* S1 Si1 Te1 (space group R-3m): rev-vdW-DF2 lowest optical phonon at the zone centre (negative if imaginary) 25.83 cm⁻¹
* Mo1 P1 (space group P-6m2), ε_biax = -1.5% in the (11-20) plane: LDA volume 13.7 Å³ per atom [observed: unstrained Mo1 P1 (P-6m2): volume 14.35 Å³/atom (diffraction)]
* Cs2K2H3Br (space group Pmmm): PBEsol mean electron effective mass 0.80 electron masses
* Ga2 S1 Se2 (space group Cm): PBEsol on HSE06 bands + spin-orbit coupling electron mobility at 300 K (mean over directions) 357.9 cm²/(V s), hole mobility at 300 K (mean over directions) 20.26 cm²/(V s)